crystal; symmetry; case; theory; remark; result; expt.
Y2Zn3; Immm; (101) surface; DFT-r2SCAN; -; E_surf 1.29 J/m^2; -
zinc-blende GaP; F-43m; -; DFT-r2SCAN; -; "calculated density 4.12 g/cc; atomization energy per atom 3.64 eV per atom"; density 4130 kg/m³ (cubic -43m), cohesive energy 3.69 eV per atom (sphalerite, 298 K, atomization enthalpy, mass spectroscopy)
Zr3Ga3Al; Cmcm; -; DFT-r2SCAN; -; magnetic moment 0.00 Bohr magnetons per atom; -
RuSi26C27; F-43m; -; DFT-r2SCAN; -; magnetic moment 0.00 Bohr magnetons per atom; -
Sc₃SbO; Pm3̄m, no. 221; -; r2SCAN+rVV10; -; "elongation of the equilibrium crystal habit 1; degree of flatness of the equilibrium particle shape 1; percentage of total facet area from the dominant form in the equilibrium morphology 39 %; ⟨γ⟩_Wulff 1.015 J/m^2; E_f of a 5 nm nanoparticle -1.505 eV per atom; equilibrium morphology sphericity 0.95"; -
MnFeB; Ima2, no. 46; -; DFT-r2SCAN; -; ΔH_f -0.23 eV per atom; -
SrMo2O4; I41/amd; -; r2SCAN+U; -; magnetic moment 0.00 Bohr magnetons per atom; -
Ni₉Pt₂Sb; P3̄m1, no. 164; neutral Pt monovacancy; DFT-r2SCAN; -; change in total cell magnetization due to one vacancy -0.27 Bohr magnetons; -
Zr₆Pd₇Al₁₆; Fm3̄m, no. 225; (2 1 1) face; DFT-r2SCAN; -; E_surf 1.85 J/m^2; -
Cd₄TeSe₂S; I4̄2m, no. 121; Cr-for-Cd substitution; the study of a defect in HSE06 (with r2SCAN+rVV10's lattice and size correction); -; "E_C − E_D (HSE06) 1.23 eV; HSE06 energy separation between the deepest defect level and the nearest band edge 0.34 eV"; -
Fe₅Co₄Ge; R3̄m, no. 166; -; DFT-r2SCAN; -; volume per atom 11.4 Å³/atom; -
Pd₂Ga; Pnma, no. 62; -; DFT-r2SCAN; -; volume per atom 14.6 Å³/atom; volume 14.54 Å³/atom (diffraction)
Ag2CdSiS4; Pc; (010) surface; r2SCAN+rVV10; -; "semilocal IP 6.18 eV; χ (semilocal DFT) 4.32 eV"; -
Sr₂Mg₁₂Pt₇; P6̄, no. 174; compare: mixture; PBEsol against the same mixture relaxed again; -; E(compound) − E(competing-phase mixture) in PBEsol 11 meV atom⁻¹; -
diopside (calcium magnesium metasilicate); -; -; G0W0@r2SCAN; -; "onset energy of fast electron-initiated impact ionization (G0W0) 14.0 eV; onset energy of fast impact ionization for holes (G0W0) 17.2 eV; G_0W_0 lifetime τ_e at E − E_CBM = 15 eV 4.83 fs; theoretical G₀W₀ bandgap E_g entering the impact ionisation rates 8.54 eV"; -
CeNiRu₂B₂; Cmmm, no. 65; -; DFT-r2SCAN; -; ΔH_f -0.58 eV per atom; -
antiperovskite La₃AlN; Pm3̄m, no. 221; (2 1 0) face; r2SCAN+rVV10; -; E_surf 1.20 J/m^2; -
CuAl(SO₄)₂; C2/m, no. 12; (1 0 1̄) face; DFT-r2SCAN; -; ionisation energy 6.25 eV; -
AgMnBr₄; P2₁/c, no. 14; -; r2SCAN+rVV10; -; ΔH_f -0.76 eV per atom; -
anti-K2NiF4-type Ca₄Bi₂O; -; Be interstitial; the study of a defect in DD-RSH-CAM (with r2SCAN+rVV10's lattice and size correction); -; "DD-RSH-CAM donor ionization energy 0.27 eV; DD-RSH-CAM depth of the defect's deepest level from the nearer band edge 0.27 eV"; -
Tl₂ZrTe₃; P2₁/m, no. 11; -; DFT-r2SCAN; -; magnetic moment 0.00 Bohr magnetons per atom; -
Co₃Be₅; Im3̄m, no. 229; (4 1 1) face, no spin; DFT-r2SCAN; -; E_surf 3.04 J/m^2; -
ScVO₄ (scandium vanadate); P2/c, no. 13; -; r2SCAN+U; -; "calculated density 4.34 g/cc; decomposition energy (negative if stable) 52 meV atom⁻¹"; ScVO4 (I41/amd): density 3600 kg/m³
BaTeS3; Pnma; -; DFT-HSE06; -; theoretical min. direct gap 2.91 eV; -
PaMnSi₂; Cmcm, no. 63; -; r2SCAN+rVV10; -; "highest magnetic moment on any atom 2.76 Bohr magnetons; magnetic polarization J 0.00 T; absolute value of the spin polarization at E_F 0.00 %; energy change from FM to the most stable non-FM ordering -29 meV per magnetic atom"; -
Sr₄ZnSi₃; Amm2, no. 38; -; DFT-r2SCAN; the magnetic order is undecided; magnetic moment 0.06 Bohr magnetons per atom; -
Fe3Co6NiGa2; P-3m1; neutral Co vacancy; DFT-r2SCAN; -; change in total cell magnetization due to one vacancy -1.29 Bohr magnetons; -
Hf₂CoAl₃; P6₃/mmc, no. 194; (112̄2) face; DFT-r2SCAN; -; E_surf 2.06 J/m^2; -
Mg₄NiO₄(OH)₂; P3̄, no. 147; (0001) face; r2SCAN+U+rVV10; -; ionisation energy 3.11 eV; -
AlGeTe₃; P3̄1m, no. 162; -; DFT-HSE06; -; "theoretical min. direct gap 1.86 eV; calculated density 4.95 g/cc; decomposition energy (negative if stable) 1 meV atom⁻¹"; -
Mg3Zr5C; P63/mcm; -; DFT-r2SCAN; -; volume per atom 20.6 Å³/atom; -
Hg₂Cd₂ZnSe₅; I4̄m2, no. 119; -; r2SCAN+rVV10; -; volume per atom 27.3 Å³/atom; -